PBEsol gives N at the O position (3-fold site) in M'-yttrium orthotantalate (on 1 of 16 sublattice sites) an a-axis lattice constant of 5.113 Å, a b-axis length of 5.437 Å, a unit cell dimension c of 5.294 Å, an average distance from the dopant site to its nearest neighbor of 1.932 Å and a ΔV/V (per-atom volumes) of 0.669 %.
PBE+D4 gives the neutral Bi vacancy in BiCuSeO (P4/nmm, #129) (32-atom host supercell, chemical potentials taken from the elemental phases) (remark: doubtful: it includes the strain energy of another functional's geometry) a defect formation energy of 2.19 eV.
PBEsol predicts that FeTeS (Pmn2_1, #31) (remark: without LO-TO splitting) has a highest optical phonon frequency at Γ of 362 1/cm.
PBEsol gives the PdNi (100) surface (C2/m, #12) (12.8 Å thick film) a WF of 5.18 eV.
SevenNet-0 (machine-learned potential) predicts that the neutral Al vacancy (site 3 of 3) in ordered Ga0.5Al1.5O3 (R3, #146) (40-atom host supercell, chemical potentials taken from the elemental phases) has a defect formation energy of 11.39 eV.
r²SCAN+D3(BJ) predicts that the InAl2As2Sb (010) surface (Imm2, #44) (4.2 Å thick film) has an EA of 3.66 eV.
Experiment gives Si (Fd-3m) a vacancy formation energy of 4 eV (high-purity bulk, sealed in hydrogen atmosphere). EDIP (force field) gives the neutral vacancy in elemental silicon (32-atom host supercell, chemical potentials taken from the elemental phases) a defect formation energy of 3.23 eV.
PET-OMat-S (machine-learned potential) gives AlGa5P2As4 (P1, #1) a shear modulus (VRH average) of 41.32 GPa, a VRH-averaged elastic modulus E of 102.3 GPa, a highest zone-center phonon frequency of the computed cell of 403.9 1/cm, a mixing enthalpy with respect to Imm2 Ga3PAs2 and Imm2 Al3PAs2 of 1.502 meV/atom, a Poisson's ratio (Hill) of 0.238 and a Vickers hardness H_V from an empirical formula of 6.239 GPa.
PBE gives the ordered In0.5Ga0.5P0.5As0.5 (010) surface (Cm, #8) (4.1 Å thick film) an ionization potential (IP) of 5.29 eV.
Experiment gives Ag (Fm-3m) a volume of 16.87 Å³/atom (diffraction). PW91 gives metallic silver (R-3m, #166) a cell volume per atom of 17.9 Å^3/atom.
r2SCAN gives the TaVO5 (010) surface (P2_1/m, #11) (3.7 Å thick film) an EA of 4.94 eV.
WC predicts that the neutral N vacancy (site 2 of 2) in beta-trisilicon tetranitride (P6_3/m, #176) (calculated in a cell of 28 atoms) has a calculated energy of the lowest unoccupied state relative to the highest occupied state of 0.000 eV.
PBEsol gives Ge at the Ga position in gallium(III) antimonide (x_Ge = 6.25%) an a-axis lattice constant of 6.134 Å, an average distance from the impurity site to the 4 nearest atoms of 2.700 Å and a ΔV/V (per-atom volumes) of 1.010 %.
PBE gives the MnFeNi2 (100) surface (I-4m2, #119) (3.6 Å thick film) a mean nearest-neighbor separation of 2.392 Å, a distance between the top and bottom atomic planes of the slab of 2.548 Å and a separation of the closest pair of atoms of 2.364 Å.
In the lab, Ga2S3 (Cc) shows a volume of 21.34 Å³/atom (294 K, diffraction). PBE+D3(BJ) gives monoclinic digallium trisulfide (Cc, #9) a cell volume per atom of 21.3 Å^3/atom.
PET-OMat-S (machine-learned potential) gives Fe3Ni2 (C2/m, #12) a lowest optical-branch frequency at the BZ center (negative for an imaginary mode) of 59.46 1/cm.